Calculated properties

- LaScGe2O7 in C2: HSE modulus of elasticity (HSE06) 130 GPa, shear modulus of elasticity 49 GPa, K_0 127 GPa, Debye temperature θ_D 442 K
- La₂O₇SrY₂ in #36: HSE modulus of elasticity (HSE06) 142 GPa, HSE06 shear modulus G 54 GPa, K_0 122.4 GPa
- CaLa₂O₆Sn in #148: HSE modulus of elasticity (HSE06) 145 GPa, HSE06 shear modulus G 57 GPa, K_0 104.8 GPa
- Al₂La₂O₇Sr in #65: HSE modulus of elasticity (HSE06) 270 GPa, shear modulus of elasticity 108 GPa, K_0 177 GPa, Debye temperature θ_D 605 K [measured: Al2La2O7Sr (I4/mmm): bulk modulus 137 GPa; Al2La2O7Sr (I4/mmm): shear modulus 100 GPa (polycrystal, 88.1% dense, ultrasonic), Debye temperature 586 K (polycrystal, 88.1% dense, from elastic constants, ultrasonic sound velocities)]